DFT results

MgZnO2 (space group I41/amd), -2.4% uniaxial strain along [001] / PET-MAD-S 1.6 (machine-learned potential) / Tr(κ_L)/3 at 300 K: 15.29 W/m·K / κ_L (⊥ c, 300 K): 14.76 W/m·K / lattice thermal conductivity κ_L along c at 300 K: 16.35 W/m·K / κ_l,avg (300 K, no isotope scattering): 15.50 W/m·K
anatase O2Ti, sheared by +1.5% between the [100] and [001] axes / r2SCAN (remark: doubtful) / Tr(κ_L)/3 at 300 K: 9.399 W/m·K / lattice thermal conductivity κ_L along c at 300 K: 5.627 W/m·K / κ_l,avg (300 K, no isotope scattering): 9.429 W/m·K; vs measured: O2Ti (I41/amd): thermal conductivity = 4.3 W/(m K) (film, 345 nm, along c, 295 K, time-domain thermoreflectance); O2Ti (anatase, I41/amd): thermal conductivity = 5.7 W/(m K) (300 nm polycrystalline sputtered film, through-thickness, electrical conductivity below 3 S/m, pulsed light heating thermoreflectance)
Ga2InP3 (space group C2/m, monoclinic) / PET-OMAD-S (machine-learned potential) / Tr(κ_L)/3 at 300 K: 17.61 W/m·K / κ_l,avg (300 K, no isotope scattering): 17.80 W/m·K
Al2GaN3 (space group I-4m2, tetragonal), -3% isotropic strain within the (001) plane / PET-OMat-S+D3(BJ) (machine-learned potential) / Tr(κ_L)/3 at 300 K: 140.1 W/m·K / κ_L (⊥ c, 300 K): 163.4 W/m·K / κ_l,avg (300 K, no isotope scattering): 148.2 W/m·K
BaSrTe2 (space group R-3m, rhombohedral) / PET-MAD-S 1.6 (machine-learned potential) / Tr(κ_L)/3 at 300 K: 5.912 W/m·K / κ_L (⊥ c, 300 K): 5.726 W/m·K / lattice thermal conductivity κ_L along c at 300 K: 6.285 W/m·K / κ_l,avg (300 K, no isotope scattering): 6.070 W/m·K
Al3As8Ga5 (space group R3m, rhombohedral) / PET-OMAD-S (machine-learned potential) / Tr(κ_L)/3 at 300 K: 24.41 W/m·K / κ_L (⊥ c, 300 K): 27.84 W/m·K / lattice thermal conductivity κ_L along c at 300 K: 17.56 W/m·K / κ_l,avg (300 K, no isotope scattering): 24.66 W/m·K
B3 MgTe / r2SCAN / Tr(κ_L)/3 at 300 K: 18.70 W/m·K / κ_l,avg (300 K, no isotope scattering): 19.80 W/m·K
delafossite YCuO2 (space group R-3m) / r2SCAN / Tr(κ_L)/3 at 300 K: 22.12 W/m·K / κ_L (⊥ c, 300 K): 19.95 W/m·K / lattice thermal conductivity κ_L along c at 300 K: 26.44 W/m·K / κ_l,avg (300 K, no isotope scattering): 22.50 W/m·K
Cu4Se4Ti (space group I-42m, tetragonal) / r2SCAN (remark: doubtful) / Tr(κ_L)/3 at 300 K: 3.276 W/m·K / lattice thermal conductivity κ_L along c at 300 K: 2.943 W/m·K / κ_l,avg (300 K, no isotope scattering): 3.288 W/m·K
FLuSe (space group Cmcm, orthorhombic) / PBEsol / Tr(κ_L)/3 at 300 K: 3.526 W/m·K / κ_l,avg (300 K, no isotope scattering): 3.556 W/m·K
HfSeS (space group P-3m1), 2 + 2 superlattice / rev-vdW-DF2 / Tr(κ_L)/3 at 300 K: 9.010 W/m·K / κ_L (⊥ c, 300 K): 12.64 W/m·K / lattice thermal conductivity κ_L along c at 300 K: 1.756 W/m·K / κ_l,avg (300 K, no isotope scattering): 9.097 W/m·K
wurtzite CdSe (space group P63mc), -1.5% uniaxial strain along [11-20] / PBEsol (remark: doubtful) / Tr(κ_L)/3 at 300 K: 7.238 W/m·K / κ_L (⊥ c, 300 K): 6.985 W/m·K / lattice thermal conductivity κ_L along c at 300 K: 7.745 W/m·K / κ_l,avg (300 K, no isotope scattering): 7.429 W/m·K; vs measured: unstrained CdSe (P63mc): thermal conductivity = 9 W/(m K) (300 K, approximate); unstrained CdSe (hexagonal, point group 6mm, P63mc): thermal conductivity = 6.2 W/(m K) (single crystal, in the basal plane, 293 K), thermal conductivity = 6.9 W/(m K) (single crystal, along c, 293 K)